Simulation summary

PBEsol+D3 run on hexagonal CdTe finished: calculated smallest direct gap = 0.824 eV; vs measured: CdTe (P63mc): band gap 1.47 eV (film, UV-Vis absorption)
PW91 run on Mg2AsI (R3m), at 2 GPa finished: calculated smallest direct gap = 0.845 eV
DFT (LDA) run on ordered W0.5Mo0.5Se2 (P-6m2, No. 187), biaxial ε∥ = +3%, (0001) plane finished: calculated smallest direct gap = 1.063 eV; vs measured: unstrained W0.5Mo0.5Se2 (alloy, P63/mmc): smallest direct gap 1.6 eV (80 K, reflectance)
HSE06@PBE run on CaZn2As2 (P-3m1, No. 164) finished: calculated smallest direct gap = 1.041 eV
GW (G0W0@PBEsol) run on TiO2 (P4_2/nmc, No. 137) finished: calculated smallest direct gap = 3.978 eV; vs measured: TiO2 (anatase, I41/amd): smallest direct gap 3.5 eV
DFT-PBE run on GaTiTaO6 (P4_2nm, No. 102) finished: calculated smallest direct gap = 1.786 eV
GW (G0W0@PBE) run on MoSSe (P6_3mc, No. 186) (remark: doubtful) finished: calculated smallest direct gap = 2.016 eV
HSE03 run on ordered In0.5Al0.5P (R3m, No. 160), uniaxial strain ∥ [11-20]: +2.4% finished: calculated smallest direct gap = 1.953 eV; vs measured: In0.5Al0.5P (zincblende random alloy, F-43m): smallest direct gap 2.6 eV (film, low-temperature optical absorption)
HSE06@PBE run on MgCdZn2O4 (Amm2), +1.2% biaxial strain in the (001) plane finished: calculated smallest direct gap = 2.233 eV
PBE+D3 run on ordered AlP0.5As0.5 (P3m1, No. 156), biaxial ε∥ = -1.5%, (11-20) plane finished: calculated smallest direct gap = 1.724 eV
DFT-PBE run on CaSnSe2 (R-3m, No. 166), biaxial ε∥ = +2.25%, (11-20) plane finished: calculated smallest direct gap = 1.018 eV
GW (G0W0@PBE) run on ordered HfS1.5Se0.5 (P3m1, No. 156), under 4 GPa pressure finished: calculated smallest direct gap = 2.057 eV